Calculated properties

formula & symmetry & case & functional & remark & result & experiment \\
\hline
barium magnesium mercury arsenide Ba$_2$MgHgAs$_4$ & I-4m2 & - & hybrid DFT (HSE06) & doubtful: it includes the strain energy of another functional's geometry & formation energy -0.79 eV per atom & - \\
RbCdCl$_2$Br & P4/mmm & uniaxially strained by +1% along [001] & hybrid DFT (HSE06) & - & theoretical E$_g$^dir 3.214 eV; m$_h$* (harmonic average over directions) 0.563 m_0; strain energy 0.327 meV atom⁻¹; σ (uniaxial, tension positive) 0.421 GPa & - \\
Fe3Ge & Fm-3m & - & DFT (r2SCAN) & doubtful & volume 11.9 Å³/atom & Fe3Ge (P63/mmc): volume = 12.21 Å³/atom (diffraction) \\
chi-WCo$_3$ & - & ferromagnetic configuration & LDA (VWN) & doubtful: the smearing may have much effect on the result & magnetization M 0.00 Bohr magnetons per atom & - \\
tungsten titanium molybdenum carbide WTi$_2$Mo$_2$C$_5$ & R3m & (0001) in-plane biaxial strain of -1.2% & DFT (r2SCAN) & - & a 3.028 Å; c 38.31 Å; theoretical density 8.701 g cm⁻³; ⟨d$_{NN}$⟩ 2.158 Å; min. W–1NN distance 2.154 Å; maximum first-shell bond length around tungsten 2.171 Å & - \\
TaW$_2$ intermetallic & Cmmm & - & DFT (r2SCAN) & - & volume 16.5 Å³/atom & - \\
ordered La$_2$S$_{0.5}$Se$_{2.5}$ & Immm & - & DFT (r2SCAN) & - & m$_e$* 0.49 m_0 & - \\
D022 TaPd$_3$ & I4/mmm & under 20 GPa pressure & r²SCAN-L & - & DOS within ~0.2 eV of E$_F$ 0.340 states/eV per atom; average Fermi velocity 5.533 10⁵ m/s & - \\
Cu$_2$NiSiSe$_4$ & Pmn2$_1$ & - & MACE-MPA-0 (machine-learned potential) & - & Voigt–Reuss–Hill shear modulus 21.51 GPa; E$_{Hill}$ 58.08 GPa; Hill-averaged Poisson ratio 0.350; polycrystalline P-wave velocity 4.191 km s⁻¹; polycrystalline shear wave velocity 2.013 km s⁻¹; Debye temperature from elastic constants 245.3 K & - \\
AlN & Fmm2 & - & rVV10 & - & volume 12.7 Å³/atom & AlN (P63mc): volume = 10.43 Å³/atom (diffraction) \\
strontium copper fluoride SrCu$_6$F$_8$ & R-3 & (0001) in-plane biaxial strain of +0.75% & DFT (PBEsol) & - & m$_e$* 1.07 m_0 & - \\
CuCrO2 & P63/mmc & +1.5% biaxial strain in the (0001) plane, other dimensions held & DFT (PBEsol) & - & magnetization M 0.75 Bohr magnetons per atom & - \\
Ti$_2$Re$_2$S$_7$Te & Pm & - & vdW-DF3-opt1 & doubtful: it includes the strain energy of another functional's geometry & formation energy -0.98 eV per atom & - \\
Hf$_3$Ru$_4$Zn intermetallic & R-3m & (0001) in-plane biaxial strain of +2% & DFT (r2SCAN) & - & a 4.593 Å; c 21.45 Å; theoretical density 12.78 g cm⁻³; ⟨d$_{NN}$⟩ 2.637 Å; min. Ru–1NN distance 2.615 Å; maximum first-shell bond length around ruthenium 3.209 Å & - \\
HfCo$_7$ intermetallic & P-6m2 & - & MACE-MPA-0 (machine-learned potential) & - & C$_{44}$ 52.00 GPa; Hill-averaged Poisson ratio 0.350; polycrystalline P-wave velocity 5.098 km s⁻¹; polycrystalline shear wave velocity 2.446 km s⁻¹; Debye temperature from elastic constants 357.8 K & - \\
barium nickel phosphide Ba$_4$NiP & P2/m & constrained to the Ba$_4$PtP lattice & PBEsol+DMFT & - & maximum dynamically screened moment of a d shell in the paramagnetic state 0.017 Bohr magnetons; largest unscreened (instantaneous) d-shell local moment 0.771 Bohr magnetons; quasiparticle mass enhancement 1.006 & - \\